Simulation summary

At the GLLB-SC level, the lithium lead titanium oxide Li$_{2}$PbTiO$_{4}$ in I$\bar{4}$m2, tetragonal (remark: doubtful) shows a CBM effective mass of 1.04 m_0.

According to PET-OMat-S (machine-learned potential), the Cu-Al compound Cu$_{3}$Al in P4/mmm, tetragonal (-4.5% uniaxial strain along [001]) has an atomic volume of 12.4 Å^3/atom.

According to GGA-PBE, the Ni-Cu compound NiCu$_{2}$ in Fm$\bar{3}$m, cubic has an atomic volume of 13.9 Å^3/atom.

At the GGA-PBEsol level, MgMn6Sn6 in P6/mmm (spins alternating (0001) planes) shows a N(E) within ~0.4 eV of E$_{F}$ of 0.755 states/eV per atom and a largest atomic spin magnetic moment of 2.462 Bohr magnetons. Experiment gives MgMn6Sn6 (P6/mmm) an ordered moment of 2.32 μB (powder, for Mn, 2 K, neutron diffraction).

At the GGA-PBEsol level, alpha-trisilicon tetranitride (-2.25% biaxial strain in the (0001) plane) shows a calculated direct band gap of 4.992 eV. In experiments on unstrained Si3N4 (P31c), the optical gap is 5.6 eV (powder, diffuse reflectance edge).

According to RPBE, the niobium tungsten chromium nitride NbWCr$_{2}$N$_{2}$ in P4mm, tetragonal has a calculated band gap of 0.00 eV.

At the GGA-PBEsol level, Al$_{2}$AsGa$_{2}$P$_{3}$ in Pm, monoclinic (+3.6% uniaxial strain along [100]) shows a directionally averaged hole effective mass (harmonic mean) of 0.213 m_0, an energy difference ΔE with respect to the unstrained lattice of 10.16 meV/atom and a uniaxial normal stress (compression negative) of 4.406 GPa.

According to SevenNet-l3i5 (machine-learned potential), the calcium zirconium tin oxide Ca$_{2}$ZrSnO$_{6}$ in Pmm2, orthorhombic has a min. optical phonon freq. at Γ (imag. as negative) of 32.85 cm⁻¹.